orthorhombic Zn2HgSe3 (Imm2) by HSE06 -> theoretical Eg (direct) 1.31 eV, theoretical band gap with SOC 1.20 eV
Ca3YB8O15N (P63) by r²SCAN -> formation energy per atom -2.78 eV/atom
trigonal Zn2CaN2 (P-3m1) by r²SCAN -> formation energy per atom -0.55 eV/atom
LiGaTi2O6 (Cm), temperature: 500, phases: crystal by r²SCAN -> mean atomic volume of the crystalline phase from first-principles MD at 500 K 10.91 Å³ per atom
Ba2YMgSb3 (P63/mmc) by HSE06 -> theoretical energy band gap 0.48 eV
orthorhombic Nb3CAs (Cmcm) by PBEsol -> average volume per atom 14.5 Å³ per atom
tetragonal Al2BeC2 (P-4m2) by GW (G₀W₀@r²SCAN) -> theoretical energy band gap 2.29 eV
trigonal Sn2NaRbSb2 (P3m1), temperature: 600, bands: hse06, carriers: electrons, doping: 19 by r²SCAN's bands fitted to HSE06's (with spin-orbit coupling) -> band gap used in the calculation (HSE06 with spin-orbit coupling) 0.35 eV
rhombohedral CsSnCl3 (cesium tin chloride) (R3c) by r²SCAN+rVV10 -> average volume per atom 33.6 Å³ per atom; vs experimental value: CsSnCl3 (Pm-3m): volume = 33.35 Å³/atom (diffraction)
cubic TeSe2O6 (Pa-3) by r²SCAN with spin-orbit coupling -> r2SCAN k-linear spin-splitting coefficient at the CBM 0.00 eV Å, r2SCAN Rashba fraction of the CBM spin texture 0.00 %, valley splitting energy at the top of the valence band with the r2SCAN meta-GGA 0.000 meV
orthorhombic Hf3SiN (Cmcm) by r²SCAN -> average volume per atom 15.8 Å³ per atom
rhombohedral TiHfN2 (R-3m), spin-orbit: if heavy by Eliashberg theory (on r²SCAN's linear response, with PBEsol's spin-orbit correction) -> superconducting transition temperature from isotropic Eliashberg theory 10.6 K, anisotropic Migdal–Eliashberg critical temperature Tc (r²SCAN, SOC-corrected where applicable) 11.5 K, EPC constant λ 0.80, logarithmic average phonon frequency ω_log in r2SCAN, including any spin-orbit correction 26.6 meV, linear specific heat coefficient γel (r2SCAN, incl. any SOC correction) 6.59 mJ/(mol K²), London magnetic penetration depth of the defect-free crystal (r2SCAN plus any SOC correction) 38 nm
monoclinic Ge2SiSe3 (P21/m) by r²SCAN with spin-orbit coupling -> signed inversion gap at the r2SCAN level (positive if normal, negative if inverted) 0.07 eV
rhombohedral ScCu7La6O14 (R-3) by r²SCAN -> average volume per atom 17.2 Å³ per atom
columbite calcium metaniobate by r²SCAN -> total magnetic moment per atom 0.00 μ_B/atom
cubic Ho4Sb3 (I-43d) by r²SCAN+rVV10 -> ρ 9.06 g cm⁻³, decomposition energy (negative if stable) 42 meV atom⁻¹, density of states at the Fermi energy 0.92 per eV per atom